Calculated properties

Formula, Space group, System, Method, Remark, net magnetization [Bohr magnetons per atom], expt.
CuEu2H6, "P-3m1, No. 164", -, PBEsol, -, 1.48, -
Pt2NiCo2, "R3m, No. 160", using the Co2NiAl2 cell parameters, r2SCAN, -, 1.11, -
LaFe7O12, Im-3, -, PBEsol, -, 0.65, -
CrMoSb4, "Cm, No. 8", +1.2% equibiaxial strain in (001), HSE06, -, 0.00, -
Fe5Co, "Amm2, No. 38", -, LDA, -, 0.01, -
Co5Si3, "Cmmm, No. 65", -, v2-sregTM, -, 0.12, -
L10 CoPt, P4/mmm, +1% uniaxial strain along [001], PBEsol+SOC, -, 1.06, unstrained CoPt (P4/mmm): net moment 1.2 μB/atom
Au4CoRu4, "I4/mmm, No. 139", -2.4% equibiaxial strain in (100), optB88-vdW, -, 0.32, -
FeNi9Zn2, P4/mmm, -, PBEsol, -, 0.51, -
CrAg2O3, "Pnna, No. 52", -, r2SCAN, -, 0.33, -
TiScNa2Se4, "P2/m, No. 10", -, LAK, -, 0.12, -
D019 Fe3Ge, P63/mmc, -, MS2, -, 1.64, saturation moment per atom 1.43 μB (Ni3Sn type)
Ni5Fe, "P4/mmm, No. 123", -, r2SCAN, -, 1.05, -
UO2Br, "Cmcm, No. 63", -, LDA+U+SOC, -, 0.05, -
IrMnO4, "P2/m, No. 10", -, HSE06, doubtful, 0.33, -
Sn3VS7Se, "P3m1, No. 156", -, r2SCAN, -, 0.08, -
Pt4UB, "P6/mmm, No. 191", +0.5% equibiaxial strain in (11-20), HSE06, "doubtful: the cells may be in different spin or electronic states, so their differences needn't come from the stated change", 0.35, -
FeKO6I, "P312, No. 149", pressurized to 5 GPa, PBEsol+U, -, 0.44, -
V2OF5, "C2, No. 5", -2.4% equibiaxial strain in (001), r2SCAN, -, 0.38, -
Pt9MnHf2, "P4/mmm, No. 123", -, PBEsol, -, 0.37, -
Sn2NiPd4Co, "Amm2, No. 38", -, r2SCAN, -, 0.23, -
Rh2CrCa, "P4/mmm, No. 123", -, WC, -, 0.50, -
Cu5Ni4, "I4/mmm, No. 139", -, r2SCAN, -, 0.19, -
Mo5Mn4Ta, "P4/mmm, No. 123", -, r2SCAN, doubtful, 0.56, -